Computed values

With r²SCAN, we obtain for MgSiO3 (C2/m) a r2SCAN-calculated ε_inf of 2.81. In experiments on MgSiO3 (Pbca), the electronic permittivity is 2.66 (along c, 60 K, polarised infrared reflectance).
With r²SCAN, we obtain for BeP2O6 (I-42d) a r2SCAN-calculated ε_inf of 2.37.
With r²SCAN, we obtain for MgGeO3 (P63/mmc) a r2SCAN-calculated ε_inf of 3.53.
With r²SCAN, we obtain for LaMgGaTe4 (I-4) a r2SCAN-calculated ε_inf of 9.10.
Calculations on LBO (LiB3O5) (Pna21) with r²SCAN yield a r2SCAN-calculated ε_inf of 2.56.
With r²SCAN, we obtain for BeO (F-43m) a r2SCAN-calculated ε_inf of 2.96. In experiments on BeO (alpha, P63mc), the electronic permittivity is 3 (300 K, approximate).
With r²SCAN, we obtain for Bi2O3 (P62) a r2SCAN-calculated ε_inf of 4.35.
Calculations on berlinite (AlPO4) (P3121) with r²SCAN yield a r2SCAN-calculated ε_inf of 2.32. In experiments on it, the electronic permittivity is 2.35 (along c, optical value quoted from Weber's handbook).